Computed values

PET-OMAD-S (machine-learned potential) gives CuRh in P4/mmm a GH of 71.57 GPa, a VRH-averaged elastic modulus E of 193.6 GPa, a largest normal-mode wavenumber at the simulation cell's Brillouin-zone center of 260.3 cm⁻¹, an enthalpy of mixing ΔH_mix with respect to pure Fm-3m rhodium and Fm-3m copper of 141.7 meV atom⁻¹, a VRH Poisson's ratio of 0.352 and an aggregate compressional wave velocity VP of 5.340 km/s.
Experimentally, AlAs (F-43m) has a shear modulus of 42.4 GPa, a Young's modulus of 116 GPa, a C11 of 120.2 GPa, a C12 of 57.2 GPa (zinc blende, 300 K), a C44 of 57.2 GPa (zinc blende, 300 K) and a Poisson's ratio of 0.27. GGA-PBEsol gives zinc-blende AlAs in F-43m, #216 a GH of 39.49 GPa, a VRH-averaged elastic modulus E of 100.2 GPa, an elastic stiffness constant C11 of 108.0 GPa, an elastic stiffness constant C12 of 54.64 GPa, an elastic stiffness constant C44 of 51.35 GPa and a VRH Poisson's ratio of 0.269.
r²SCAN gives rock-salt SrS in Fm-3m, #225 a GH of 35.15 GPa, a VRH-averaged elastic modulus E of 86.21 GPa, an elastic stiffness constant C11 of 119.8 GPa, an elastic stiffness constant C12 of 18.83 GPa and an elastic stiffness constant C44 of 27.50 GPa.
PET-OMAD-S (machine-learned potential) predicts that ZnSiN2 in R3m has a GH of 93.77 GPa, a VRH-averaged elastic modulus E of 240.2 GPa, an elastic stiffness constant C11 of 330.7 GPa, an elastic stiffness constant C12 of 112.0 GPa, an elastic stiffness constant C13 of 97.43 GPa and an elastic stiffness constant C33 of 368.2 GPa.
GGA-PBEsol predicts that Al₃GaAs₄ in P-43m, #215 has a GH of 40.08 GPa, a VRH-averaged elastic modulus E of 101.3 GPa, a largest normal-mode wavenumber at the simulation cell's Brillouin-zone center of 371.3 cm⁻¹, a ΔH_mix relative to GaAs (F-43m) and AlAs (F-43m) of 3.277 meV atom⁻¹, a VRH Poisson's ratio of 0.264 and a Vickers hardness (empirical model) of 6.053 GPa.
In the lab, ZnSe (F-43m) at ambient pressure shows a shear modulus of 29.1 GPa, a C11 of 80 GPa (300 K) and a C12 of 46.2 GPa. In the lab, ZnSe (cubic, F-43m) at ambient pressure shows a C44 of 39.84 GPa (single crystal, 300 K, ultrasonic). In the lab, ZnSe (zinc blende, F-43m) at ambient pressure shows a Poisson's ratio of 0.28. In the lab, ZnSe (zincblende, F-43m) at ambient pressure shows a Young's modulus of 67 GPa. PET-OMAD-S (machine-learned potential) predicts that zinc-blende ZnSe in F-43m (at 1 GPa) has a GH of 27.74 GPa, a VRH-averaged elastic modulus E of 73.12 GPa, an elastic stiffness constant C11 of 89.43 GPa, an elastic stiffness constant C12 of 55.62 GPa, an elastic stiffness constant C44 of 38.67 GPa and a VRH Poisson's ratio of 0.318.
GGA-PBEsol gives SrGaSiH in P3m1, #156 a GH of 45.13 GPa, a VRH-averaged elastic modulus E of 106.5 GPa, an elastic stiffness constant C11 of 153.9 GPa, an elastic stiffness constant C12 of 35.85 GPa and an elastic stiffness constant C13 of 24.43 GPa.
PET-OMat-S+D3(BJ) (machine-learned potential) gives Ga₂AlP₂N in Cm, #8 a GH of 59.92 GPa, a VRH-averaged elastic modulus E of 149.8 GPa, a VRH Poisson's ratio of 0.250, a Vickers hardness (empirical model) of 9.048 GPa, an aggregate compressional wave velocity VP of 6.706 km/s and a S-wave velocity of the polycrystalline material of 3.870 km/s.
GGA-PBEsol gives defect chalcopyrite HgGa2Te4 in I-4 a GH of 17.69 GPa, a VRH-averaged elastic modulus E of 44.57 GPa, an elastic stiffness constant C11 of 45.26 GPa, an elastic stiffness constant C12 of 19.51 GPa and an elastic stiffness constant C13 of 25.49 GPa.
SevenNet-0 (machine-learned potential) gives TaWMoP3 in P3m1 a GH of 62.92 GPa, a VRH-averaged elastic modulus E of 172.4 GPa, an elastic stiffness constant C11 of 248.4 GPa, an elastic stiffness constant C12 of 165.6 GPa, an elastic stiffness constant C13 of 222.8 GPa and an elastic stiffness constant C33 of 413.8 GPa.
PBE+D3(BJ) gives 2H-SnS2 in P-3m1 a GH of 23.49 GPa, a VRH-averaged elastic modulus E of 58.05 GPa, an elastic stiffness constant C11 of 127.2 GPa, an elastic stiffness constant C12 of 33.38 GPa and an elastic stiffness constant C13 of 14.44 GPa.
PET-OMAD-S (machine-learned potential) gives HfZrC₂ in P4/mmm, #123 a GH of 147.3 GPa, a VRH-averaged elastic modulus E of 362.6 GPa, a largest normal-mode wavenumber at the simulation cell's Brillouin-zone center of 547.7 cm⁻¹, a ΔH_mix relative to ZrC (Fm-3m) and HfC (Fm-3m) of 4.367 meV atom⁻¹, a VRH Poisson's ratio of 0.231 and an aggregate compressional wave velocity VP of 6.565 km/s.
PET-OMAD-S (machine-learned potential) gives Na₂O in Fm-3m, #225 a GH of 29.85 GPa, a VRH-averaged elastic modulus E of 74.45 GPa, an elastic stiffness constant C11 of 105.7 GPa, an elastic stiffness constant C12 of 20.82 GPa, an elastic stiffness constant C44 of 23.51 GPa and a largest normal-mode wavenumber at the simulation cell's Brillouin-zone center of 343.3 cm⁻¹.
Experimentally, Ti (P63/mmc) has a shear modulus of 43.99 GPa (polycrystal, 293 K, resonant ultrasound spectroscopy), a Young's modulus of 117 GPa (hcp), a C11 of 162 GPa (hcp alpha, single crystal, ultrasonic), a C12 of 92 GPa (hcp alpha, single crystal, ultrasonic), a C13 of 69 GPa (hcp, single crystal, 298 K) and a C33 of 181 GPa (hcp). PET-OMAD-S (machine-learned potential) predicts that α-Ti in P63/mmc has a GH of 47.74 GPa, a VRH-averaged elastic modulus E of 124.9 GPa, an elastic stiffness constant C11 of 174.6 GPa, an elastic stiffness constant C12 of 79.09 GPa, an elastic stiffness constant C13 of 68.94 GPa and an elastic stiffness constant C33 of 195.9 GPa.
GGA-PBEsol gives MgZnO₂ in P3m1, #156 ((0001) biaxial strain, ε = -1%) a GH of 42.12 GPa, a VRH-averaged elastic modulus E of 114.7 GPa, an elastic stiffness constant C11 of 202.3 GPa, an elastic stiffness constant C12 of 118.8 GPa and an elastic stiffness constant C13 of 102.9 GPa.
PET-MAD-S 1.6 (machine-learned potential) predicts that TiHfCN in P3m1, #156 has a GH of 140.8 GPa, a VRH-averaged elastic modulus E of 351.9 GPa, an elastic stiffness constant C11 of 465.7 GPa, an elastic stiffness constant C12 of 130.2 GPa, an elastic stiffness constant C13 of 102.3 GPa and an elastic stiffness constant C33 of 509.9 GPa.
PET-OMAD-S (machine-learned potential) predicts that L12 ScRh₃ has a GH of 82.40 GPa, a VRH-averaged elastic modulus E of 215.9 GPa, an elastic stiffness constant C11 of 253.0 GPa, an elastic stiffness constant C12 of 157.8 GPa, an elastic stiffness constant C44 of 119.0 GPa and a VRH Poisson's ratio of 0.310.
In experiments on LiF (Fm-3m) at ambient pressure, the Young's modulus is 112 GPa and the C11 is 111.2 GPa (single crystal, 300 K). In experiments on LiF (NaCl structure, Fm-3m) at ambient pressure, the C12 is 47.7 GPa. In experiments on LiF (NaCl type, Fm-3m) at ambient pressure, the C44 is 63.64 GPa (single crystal, 298 K, adiabatic). In experiments on LiF (cubic, Fm-3m) at ambient pressure, the shear modulus is 48 GPa (polycrystal, 293 K). GGA-PBEsol predicts that LiF in Fm-3m (at 20 GPa) has a GH of 90.38 GPa, a VRH-averaged elastic modulus E of 226.5 GPa, an elastic stiffness constant C11 of 300.2 GPa, an elastic stiffness constant C12 of 79.03 GPa and an elastic stiffness constant C44 of 78.95 GPa.
PET-OMAD-S (machine-learned potential) gives WAlB MAB phase a GH of 148.8 GPa, a VRH-averaged elastic modulus E of 364.7 GPa, a VRH Poisson's ratio of 0.225, an aggregate compressional wave velocity VP of 6.272 km/s, a S-wave velocity of the polycrystalline material of 3.735 km/s and an elastic Debye temperature θD of 545.4 K.
GGA-PBEsol predicts that rock-salt BaSe in Fm-3m, #225 (pressurized to 2 GPa) has a GH of 24.85 GPa, a VRH-averaged elastic modulus E of 63.79 GPa, an elastic stiffness constant C11 of 117.0 GPa, an elastic stiffness constant C12 of 15.17 GPa and an elastic stiffness constant C44 of 14.68 GPa.
GGA-PBEsol predicts that AlBNAs in R3m, #160 has a GH of 102.3 GPa, a VRH-averaged elastic modulus E of 250.8 GPa, an elastic stiffness constant C11 of 335.0 GPa, an elastic stiffness constant C12 of 73.07 GPa and an elastic stiffness constant C13 of 52.28 GPa.
In the lab, InN (P63mc) shows a C12 of 104 GPa (298 K). In the lab, InN (P63mc) shows a C11 of 225 GPa (film, grazing-incidence inelastic x-ray scattering), a C13 of 108 GPa (film, grazing-incidence inelastic x-ray scattering) and a C33 of 265 GPa (film, grazing-incidence inelastic x-ray scattering). GGA-PBEsol gives wurtzite InN a GH of 54.31 GPa, a VRH-averaged elastic modulus E of 143.8 GPa, an elastic stiffness constant C11 of 215.9 GPa, an elastic stiffness constant C12 of 107.5 GPa, an elastic stiffness constant C13 of 88.77 GPa and an elastic stiffness constant C33 of 222.9 GPa.
MACE-MPA-0 (machine-learned potential) gives VTaB₂ in P-6m2, #187 a GH of 42.54 GPa, a VRH-averaged elastic modulus E of 117.7 GPa, an elastic stiffness constant C11 of 202.8 GPa, an elastic stiffness constant C12 of 180.2 GPa, an elastic stiffness constant C13 of 70.11 GPa and an elastic stiffness constant C33 of 490.0 GPa.
When LiH (Fm-3m) is measured, the shear modulus is 36.5 GPa (polycrystal, 298 K, 7Li isotope, Voigt average of single-crystal constants, ultrasound), the Young's modulus is 78.1 GPa (polycrystal, 298 K, 6Li isotope, ultrasound), the C11 is 66.8 GPa (single crystal, 298 K, 7Li isotope, adiabatic), the C12 is 15.4 GPa (single crystal, 298 K, 7Li isotope, adiabatic), the C44 is 46.04 GPa (single crystal, 298 K, natural Li isotopes, adiabatic) and the Poisson's ratio is 0.106 (isotropic average of measured elastic constants). GGA-PBEsol gives LiH in Fm-3m a GH of 45.10 GPa, a VRH-averaged elastic modulus E of 96.67 GPa, an elastic stiffness constant C11 of 91.75 GPa, an elastic stiffness constant C12 of 10.57 GPa, an elastic stiffness constant C44 of 48.38 GPa and a VRH Poisson's ratio of 0.072.